First-principles data

Formula; Symmetry; measured; Method; Result
La2GaSi3; Pmm2; -; DFT (r2SCAN); "Ga-site Vzz -2.70 ×10²¹ V/m²; (Vxx − Vyy)/Vzz at the Ga site 0.02; Ga NQCC (absolute value) 11.2 MHz; max. NQR freq. (Ga) 5.59 MHz"
BaCu2Se2 (barium copper selenide); P-3m1, no. 164; -; r2SCAN shifted to the HSE06 gap; "n∞ 2.82; ε_inf 7.97; n at 589 nm 3.29; static electronic birefringence 0.099; 589 nm birefringence 0.281; direct absorption onset at α = 1 μm⁻¹ 1.68 eV"
Sr2MnAs2 (strontium manganese arsenide); Ibam, no. 72; -; r2SCAN+rVV10; "second-order elastic constant C44 25.0 GPa; second-order elastic constant C55 35.1 GPa; second-order elastic constant C66 25.8 GPa"
Ti3As (titanium arsenide); P42/n, no. 86; -; DFT (r2SCAN); "log-log slope of magnetic moment versus volume 5.59; bulk modulus B 138 GPa"
Cr2Os3Ir3; Pm; -; DFT (r2SCAN); electronic density of states at the Fermi level N(EF) 0.59 per eV per atom
Y2Cu5Al5 intermetallic; Pmmm, no. 47; -; DFT (r2SCAN); "elastic shear modulus 76.7 GPa; Young's modulus 187 GPa; ν 0.22; ρ_calc 5.44 g cm⁻³; bulk modulus B 111 GPa; universal elastic anisotropy index 0.07"
HgUBr3 (mercury uranium bromide); R-3, no. 148; -; r2SCAN+rVV10; m(U) 2.76 μB
CsNiCuH6 (cesium nickel copper hydride); P312, no. 149; -; DFT (r2SCAN); V/N 12 A^3/atom
LiCoFeO4 (lithium cobalt iron oxide); Imma, no. 74; -; r2SCAN+U; energy separation to the next valence band of the same spin 0.00 eV
Mg2ZrAg intermetallic; P4/mmm, no. 123; -; DFT (r2SCAN); bulk elastic modulus 69 GPa
VCoNi2 intermetallic; I-4m2, no. 119; -; DFT (r2SCAN); "μ0M 0.19 T; spin polarization P at the Fermi energy -38 %"
Pd2RhSn; P4/mmm; -; DFT (r2SCAN); "average net Bader charge per Pd atom -0.28 e; average net Bader charge per Rh atom -0.30 e; average net Bader charge per Sn atom 0.87 e"
Sc4Hf3ZrN8 (scandium hafnium zirconium nitride); R-3m, no. 166; -; DFT (r2SCAN); "free-carrier plasma energy without interband screening 6.52 eV; smallest principal value of unscreened ħω_p 6.43 eV; lowest plasmon frequency 2.48 eV; width of the transparency window above the plasmon 0.46 eV; plasmonic figure of merit −ε′/ε″ at 633 nm 6.0; fraction of incident sunlight absorbed by an opaque specimen 26 %"
Pd2ZnAl3; P4/mmm; -; DFT (r2SCAN); "width of the photon-energy range with hyperbolic dispersion 0.00 eV; average interband ε₂ between 800 and 2500 nm 50"
CuPdAsO6; P-31c; -; hybrid DFT (HSE06); theoretical minimum vertical gap between the valence and conduction bands 0.55 eV
LaNiPdGa intermetallic; P-3m1, no. 164; -; DFT (r2SCAN); ρλ along the worst axis 22.3 ×10⁻¹⁶ Ω m²
Mg5Pd4Cu; P4/mmm; -; DFT (r2SCAN); electronic density of states at the Fermi level N(EF) 0.36 per eV per atom
Zr4ZnGaN2 (zirconium zinc gallium nitride); P-6m2, no. 187; -; DFT (r2SCAN); "imaginary part of the dielectric constant due to interband transitions at 0.5 eV 45; imaginary part of the dielectric constant due to interband transitions at 0.75 eV 36; imaginary part of the dielectric constant due to interband transitions at 1 eV 41; imaginary part of the dielectric constant due to interband transitions at 1.25 eV 37; imaginary part of the dielectric constant due to interband transitions at 1.5 eV 27; imaginary part of the dielectric constant due to interband transitions at 2 eV 18"
C4H8CdO6; P21/c, no. 14; -; r2SCAN+rVV10; "average net Bader charge per Cd atom 1.41 e; average net Bader charge per H atom 0.35 e; average net Bader charge per C atom 0.84 e; average net Bader charge per O atom -1.26 e"
Fe4Rh2GaSi (iron rhodium gallium silicide); P-4m2, no. 115; -; DFT (r2SCAN); "bare plasma frequency ωpl 4.74 eV; Fermi-surface rms average of vF 4.15 ×10⁵ m/s; electrical resistivity times electron MFP 11.1 ×10⁻¹⁶ Ω m²; minimum plasma frequency 4.70 eV; largest principal value of ωp 4.82 eV; resistivity × MFP along the best axis 10.9 ×10⁻¹⁶ Ω m²"
VPbO3Cl; Pnma, no. 62; band gap 2.25 eV (powder, diffuse reflectance); r2SCAN+rVV10; theoretical bandgap energy 2.3 eV
Ta6Mn5Co intermetallic; Immm, no. 71; -; DFT (r2SCAN); "μ0M 0.11 T; spin polarization P at the Fermi energy 8 %"
V6FeGa intermetallic; Pm-3, no. 200; -; DFT (r2SCAN); "bare plasma frequency ωpl 3.10 eV; Fermi-surface rms average of vF 2.73 ×10⁵ m/s; electrical resistivity times electron MFP 15.0 ×10⁻¹⁶ Ω m²; spin polarisation of the current -28 %"
Cs2ReF7 (cesium rhenium fluoride); C2/c, no. 15; -; DFT (r2SCAN); "average net Bader charge per Cs atom 0.95 e; average net Bader charge per Re atom 2.90 e; average net Bader charge per F atom -0.68 e"
CsAgI2 (cesium silver iodide); I4/mcm, no. 140; -; r2SCAN+rVV10; E_f -1.0 eV/atom
SrPbSnBr6 (strontium lead tin bromide); P42nm, no. 102; -; r2SCAN+rVV10; "Sr-site Vzz 1.84 ×10²¹ V/m²; (Vxx − Vyy)/Vzz at the Sr site 0.52; Sr NQCC (absolute value) 13.6 MHz; max. NQR freq. (Sr) 2.21 MHz; Pb-site Vzz -4.98 ×10²¹ V/m²; (Vxx − Vyy)/Vzz at the Pb site 0.67"
Cr3N2; I4/mmm; -; r2SCAN with spin–orbit coupling; magnetic polarization J (spin only) 0.48 T
EuCsI2Cl; P4/mbm, no. 127; -; r2SCAN+rVV10; "Eu NQCC (absolute value) 288 MHz; max. NQR freq. (Eu) 86.5 MHz; I-site Vzz 7.09 ×10²¹ V/m²; (Vxx − Vyy)/Vzz at the I site 0.70; I NQCC (absolute value) 118 MHz; max. NQR freq. (I) 32.7 MHz"
Hg2ReO5; P-1; -; hybrid DFT (HSE06); "theoretical minimum vertical gap between the valence and conduction bands 2.60 eV; theoretical band gap in the presence of spin-orbit coupling 2.40 eV; theoretical smallest same-k valence-to-conduction gap with SOC 2.61 eV"
gittinsite (ZrCaSi2O7); -; refractive index 1.736 (gittinsite, at 589 nm); r2SCAN shifted to the HSE06 gap; "n∞ 1.74; ε_inf 3.01; n at 589 nm 1.76; static electronic birefringence 0.046; 589 nm birefringence 0.048; Abbe number Vd 56"
C16H20Fe4MoN4O20; I-42m; -; r2SCAN+rVV10; "E_hull 147 meV per atom; cohesive energy Ec 5.00 eV/atom; ρ_calc 2.32 g cm⁻³"
Ba2Pd3Al9; C2/c; -; DFT (r2SCAN); "Ba-site Vzz 2.40 ×10²¹ V/m²; (Vxx − Vyy)/Vzz at the Ba site 0.26; Ba NQCC (absolute value) 13.7 MHz; max. NQR freq. (Ba) 6.93 MHz"